Calculated properties

ilmenite-type MgGeO<sub>3</sub> (R-3), element: O
functional: harmonic phonons in HSE06 (as a correction to r2SCAN's)
lowest optical phonon at Γ (negative if imaginary) by HSE06: 205 cm⁻¹
highest phonon at Γ without the LO shift by HSE06: 724 cm⁻¹
lowest phonon among the waves that double the cell (negative if imaginary) by HSE06: 117 cm⁻¹
most imaginary phonon (negative, or 0 if there is none) by HSE06: 0 cm⁻¹
top of the phonon spectrum by HSE06: 760 cm⁻¹
mean phonon frequency by HSE06: 430 cm⁻¹
measured: highest zone-centre phonon = 719 cm⁻¹ (powder, 293 K, Raman spectroscopy)